Task: estimate the r²SCAN result for Ru5Ta2Ti3 (No. 10).
Answer: volume 15.0 Å³/atom

Task: estimate the PET-OMat-S (machine-learned potential) result for WAl4 (I4/m).
Answer: volume 15.4 Å³/atom

Experimentally, Sn (Fd-3m) has a volume of 34.19 Å³/atom (diffraction).
Task: estimate the PET-OMAD-S (machine-learned potential) result for gray tin (Sn).
Answer: volume 34.8 Å³/atom

Task: estimate the PBE+D3 result for ordered BiSbSe0.5S0.5Te2 (No. 8).
Answer: volume 31.8 Å³/atom